- Sn3Au3AgIn2 (P3m1): r²SCAN+rVV10 formation energy from the elements -0.16 eV/atom
- MnZrO3 (R3c), -0.75% biaxial strain in the (0001) plane: DFT-HSE06 calculated smallest valence-to-conduction band gap at the same k-point 4.571 eV, largest on-site spin moment 4.522 Bohr magnetons
- In2AuNi5 (I4/mmm): PBEsol+SOC net magnetization 0.06 μB/atom
- ε-Ag3Sn (Pmmn), +4.5% shear strain between [010] and [001]: PET-OMAD-S (machine-learned potential) strain energy per atom 2.213 meV/atom, shear component of the stress tensor 0.980 GPa
- C5H5Cl3Ti (P21/m), at 1.5 GPa: r²SCANh calculated smallest valence-to-conduction band gap at the same k-point 3.588 eV
- EuGe3 (P63/mmc): DFT-PBEsol volume per atom 20.3 Å^3/atom
- AlS2 (P-1): r²SCAN+D3(BJ) B0 24 GPa
- In4RuIrBa2 (Amm2): BLYP average DOS within approximately ±0.2 eV of the Fermi level 0.643 states/eV per atom
- molybdenum diphosphide (Cmc21), -0.8% biaxial strain in the (001) plane: DFT-PBEsol average DOS within approximately ±0.2 eV of the Fermi level 0.159 states/eV per atom, strain energy per atom 2.218 meV/atom, average of the two in-plane principal stresses (tension taken as positive) -3.173 GPa
- BiHgBa (P63/mmc): PBEsol+D3 (remark: doubtful: it includes the strain energy of another functional's geometry) formation energy from the elements -0.63 eV/atom
- tungsten disulfide (P-6m2), +1.5% biaxial strain in the (0001) plane, other dimensions held: HSE06+D3 conduction-band effective mass 0.38 m_0
- HgEu (Pm-3m), started as CsCl type: DFT-r2SCAN average DOS within approximately ±0.4 eV of the Fermi level 2.611 states/eV per atom, spin polarisation of the electronic states near the Fermi level 76.22 %, largest on-site spin moment 6.548 Bohr magnetons
- HgTa3 (Pm-3n): DFT (LDA) (remark: doubtful) average DOS within approximately ±0.2 eV of the Fermi level 1.518 states/eV per atom
- TaCu2LiSeS3 (Ima2): DFT-r2SCAN total energy with respect to the Cm-ordered phase 1.619 meV/atom
- USAs (P4/nmm): PBEsol+SOC (remark: doubtful) net magnetization 0.52 μB/atom [expt.: saturation moment per atom 0.39 μB (4.2 K, spontaneous moment from easy-axis magnetisation)]
- IrCu5 (R32): DFT-PBEsol volume per atom 11.9 Å^3/atom